Computed values

## MgRhNiIn (F-43m)
r2SCAN results
volume: 15 Å³ per atom

## ordered SnS1.5Te0.5 (#12)
rVV10 results
volume: 26 Å³ per atom

## Heusler MnCo2Sb
r2SCAN results
volume: 13 Å³ per atom

## Ga7P5As2 (#160)
PBEsol results
volume: 21 Å³ per atom

## Ta2PdRu5Si4 (I4/mmm)
PET-MAD-S 1.6 (machine-learned potential) results
volume: 14 Å³ per atom

## BeCa3N2O (#123)
PET-OMAD-S (machine-learned potential) results
volume: 14 Å³ per atom

## Pd2AuGaSn (P3m1)
r2SCAN-L results
volume: 19 Å³ per atom

## Sn2GaAgBa (#107)
r2SCAN+SOC results
volume: 27 Å³ per atom

## In2Mg3AgLa (#115)
PBEsol results
volume: 24 Å³ per atom

## Mg2HgZn2Se5 (R3m), +1% uniaxial strain along [11-20]
PET-OMat-S+D3(BJ) (machine-learned potential) results
volume: 25 Å³ per atom

## Sn2Ge7Si3 (#156)
r2SCAN+rVV10 results
volume: 24 Å³ per atom

## BiMn2S (#12)
HSEsol results
volume: 21 Å³ per atom

## MAX-phase GaMo2C
r2SCAN results
volume: 13 Å³ per atom

## Cd4BeS5 (#82)
r2SCAN+D4 results
volume: 22 Å³ per atom

## NbHf (#227)
r2SCAN results
volume: 20 Å³ per atom

## SnRh2Ti (#69)
optB86b-vdW results
volume: 16 Å³ per atom

## InAlO2Cl2 (#25)
HSE06+D3 results
volume: 17 Å³ per atom

## In2Mg6C (#123)
PBEsol results
volume: 20 Å³ per atom

## Cu3Ni2Sr (#191)
LAK results
volume: 16 Å³ per atom

## r-BN (R3m), -1.5% uniaxial strain along [11-20]
GFN1-xTB (tight binding) results
volume: 9 Å³ per atom
measured: unstrained BN (F-43m): volume = 5.91 Å³/atom (diffraction)

## TaCuAg2Te4 (#111)
rev-vdW-DF2 results
volume: 31 Å³ per atom

## SbB4P3As2 (R3m), at 6 GPa
r2SCAN results
volume: 14 Å³ per atom

## Ag5Ba (#216)
r2SCAN results
volume: 22 Å³ per atom
measured: Ag5Ba (P6/mmm): volume = 21.94 Å³/atom (diffraction)

## Ba4SnP (P4/mmm)
r2SCAN results
volume: 43 Å³ per atom